Calculated properties

HSE06@PBE gives InAlO₃ (R3c, rhombohedral) (+0.5% equibiaxial strain in (112̄0)) a computed band gap of 4.0 eV. AM05 gives In₅AlP₆ (Cm, monoclinic) a computed band gap of 0.9 eV. AM05 gives Rb₂HgF₄ (I4/mmm, tetragonal) (at p = 0.5 GPa) a computed band gap of 2.2 eV. SCAN gives TaMoN2 (P-6m2) a computed band gap of 0.0 eV. LDA predicts that a two-dimensional crystal of HfSe₂ (same cell size and shape as HfS₂) (remark: doubtful: the gap is so narrow that the bands may be crossed or inverted) has a computed band gap of 0.1 eV. LDA (VWN) predicts that CuBiTeCl₂ (Cmcm, orthorhombic) has a computed band gap of 1.1 eV. PBEsol predicts that Ag₂CoAl (P4/mmm, tetragonal) (at p = 2 GPa) has a computed band gap of 0.0 eV. In the lab, GaN (F-43m) shows a band gap of 3.3 eV (zincblende, low temperature). B3LYP gives cubic GaN a computed band gap of 3.0 eV. PBEsol predicts that Nb₅N₆ (P6₃/mcm, hexagonal) (-3% equibiaxial strain in (0001)) has a computed band gap of 0.0 eV. GW (G₀W₀@PBE) predicts that SnGeSi6 (Pm) (remark: doubtful: the step to a band edge, which was taken from another method's bands, may not hold here) has a computed band gap of 0.7 eV. PBEsol gives LiInSn₂O₆ (Pmm2, orthorhombic) (-1.5% equibiaxial strain in (001)) a computed band gap of 0.9 eV. When Bi2O3 (phase not stated) is measured, the band gap is 2.8 eV (n-type electrode). LDA predicts that Bi₂O₃ (Fdd2, orthorhombic) has a computed band gap of 1.4 eV. HSE06@PBE gives BaSeO4 (F-43m) (at 5 GPa) a computed band gap of 5.4 eV. PBEsol gives Fe₂SeTe (Pmmn, orthorhombic) (-1.6% [001] uniaxial strain) a computed band gap of 0.0 eV. In experiments on PbSnO3 (Fd-3m), the band gap is 2.8 eV (powder, UV-vis diffuse reflectance). GW (G₀W₀@PBE) gives cubic perovskite PbSnO₃ (Pmmm initial structure) a computed band gap of 2.2 eV. r2SCAN+rVV10 predicts that Ca₂Zr₂Se₃Te₃ (Amm2, orthorhombic) has a computed band gap of 0.0 eV. RPBE predicts that a two-dimensional crystal of GeSb₂Se₂Te₂ (+1.5% in-plane biaxial strain) has a computed band gap of 0.4 eV. HSE06@PBE predicts that W₃MoSe₈ (Pmm2, orthorhombic) has a computed band gap of 1.2 eV. HSE06@PBE gives Ba₂Sb₂O₅ (P2₁/c, monoclinic) (+2% equibiaxial strain in (001)) a computed band gap of 2.6 eV. Experimentally, Mo0.5W0.5Se2 (monolayer, P63/mmc) has an optical gap of 1.57 eV (monolayer, 300 K, photoluminescence). PBE0@PBE predicts that WMoSe₄ (P6̄m2, hexagonal) has a computed band gap of 1.9 eV. PBEsol gives Mg₃PdCu₈ (P4̄m2, tetragonal) (applied [100]–[001] shear of +6.75%) a computed band gap of 0.0 eV. GW (G₀W₀@LDA) predicts that InScN2 (P3m1) (+1% uniaxial strain along [1-100]) has a computed band gap of 2.2 eV. Measurements on AlN (wurtzite, P63mc) find a band gap of 6.2 eV (300 K, direct). GW (G₀W₀@PBE) gives AlN (P6₃/mmc, hexagonal) a computed band gap of 6.2 eV. PBE gives NbFeCoSi (F-43m) (+3% uniaxial strain along [110], other dimensions held) a computed band gap of 0.0 eV.